Calculated properties

Q: What does r2SCAN give for barium calcium molybdenum oxide (BaCaMo4O8) in Amm2 (remark: without LO-TO splitting)?
A: The top zone-centre optical mode is 611 cm^-1.

Q: What does rVV10 give for LiGaSSe in R3m (remark: without LO-TO splitting)?
A: The top zone-centre optical mode is 404 cm^-1.

Task: estimate the r2SCAN result for PbSe2 (lead diselenide) in Pa-3 ((111)-plane biaxial strain: +1.2%) (remark: without LO-TO splitting).
Answer: top zone-centre optical mode 270 cm^-1

Q: What does PBEsol give for CsK2ScP2O8 in P-3m1 (remark: without LO-TO splitting)?
A: The top zone-centre optical mode is 1140 cm^-1.

Q: What does HSE06 give for Cd2Zn intermetallic in C2/m (cell parameters taken from Au2Zn) (remark: without LO-TO splitting)?
A: The top zone-centre optical mode is 184 cm^-1.

Task: estimate the r2SCAN result for Rb2KAu3Bi2 intermetallic in R-3m (external pressure of 3 GPa) (remark: without LO-TO splitting).
Answer: top zone-centre optical mode 167 cm^-1

Task: estimate the r2SCAN result for TiCu3 intermetallic in I4/mmm (cell parameters taken from TiAl3) (remark: without LO-TO splitting).
Answer: top zone-centre optical mode 189 cm^-1

Task: estimate the PBEsol result for KTaO3 in Pm-3m (remark: without LO-TO splitting).
Answer: top zone-centre optical mode 528 cm^-1
In experiments on it, the highest zone-centre phonon is 838 cm⁻¹ (cubic perovskite, 295 K, infrared reflectance).

Task: estimate the HISS+SOC result for RbCaSbCl6 in P312 (remark: without LO-TO splitting).
Answer: top zone-centre optical mode 256 cm^-1

Task: estimate the GAM result for RbNbCl6 in R-3 (at 8 GPa) (remark: without LO-TO splitting).
Answer: top zone-centre optical mode 383 cm^-1

Q: What does PBEsol give for Cs2BaZn2Se3S in Cm (remark: without LO-TO splitting)?
A: The top zone-centre optical mode is 261 cm^-1.

Task: estimate the r²SCAN+D3(BJ)-ATM result for MgSc2SiN4 in I-42m (remark: without LO-TO splitting).
Answer: top zone-centre optical mode 779 cm^-1

Q: What does optB88-vdW give for AgZrSe2 in P-3m1 (remark: without LO-TO splitting)?
A: The top zone-centre optical mode is 218 cm^-1.

Task: estimate the HSE06 result for francium osmium fluoride (FrOsF6) in R-3m ((10-10)-plane biaxial strain: -2%) (remark: without LO-TO splitting).
Answer: top zone-centre optical mode 693 cm^-1

Task: estimate the PET-OMat-S (machine-learned potential) result for rubidium barium arsenide (RbBaAs) in P6_3/mmc (remark: without LO-TO splitting).
Answer: top zone-centre optical mode 112 cm^-1

Q: What does r2SCAN give for niobium chromium carbide (Nb3CrC4) in Pm-3m ((001) in-plane biaxial strain of +2%, no out-of-plane cell relaxation) (remark: without LO-TO splitting)?
A: The top zone-centre optical mode is 601 cm^-1.

Task: estimate the MACE-MPA-0+D3(BJ) (machine-learned potential) result for magnesium cadmium zinc oxide (Mg2CdZnO4) in P4mm (remark: without LO-TO splitting).
Answer: top zone-centre optical mode 552 cm^-1

Task: estimate the HSE06 result for Sc3Zn2Ga in P-3m1 (-1.6% biaxial strain in the (0001) plane) (remark: without LO-TO splitting).
Answer: top zone-centre optical mode 251 cm^-1

Q: What does HSE06 give for Ti6InGa intermetallic in P-6m2 (cell parameters taken from Ti6InBi) (remark: without LO-TO splitting)?
A: The top zone-centre optical mode is 275 cm^-1.

Task: estimate the PET-MAD-S 1.6 (machine-learned potential) result for W2N (ditungsten nitride) in P6_3/mmc ((10-10)-plane biaxial strain: +4.5%) (remark: without LO-TO splitting).
Answer: top zone-centre optical mode 511 cm^-1

Q: What does r2SCAN give for Cu4SSeTe2 in P3m1 ((10-10)-plane biaxial strain: +3%) (remark: without LO-TO splitting)?
A: The top zone-centre optical mode is 265 cm^-1.

Task: estimate the HSE06+D3(BJ) result for Cu2SnGeO6 in Pmm2 (remark: not the ground state; without LO-TO splitting).
Answer: top zone-centre optical mode 829 cm^-1

Q: What does PBEsol give for tetragonal germanium oxide (shear strain of +5.4% between the [001] and [100] directions) (remark: without LO-TO splitting)?
A: The top zone-centre optical mode is 820 cm^-1.
When unstrained GeO2 (rutile, P42/mnm) is measured, the highest zone-centre phonon is 870 cm⁻¹ (single crystal, nonpolarized backscattering Raman).

Task: estimate the r2SCAN result for indium aluminum gallium selenide (In2AlGaSe4) in P1 ((001)-plane biaxial strain: +0.8%) (remark: without LO-TO splitting).
Answer: top zone-centre optical mode 379 cm^-1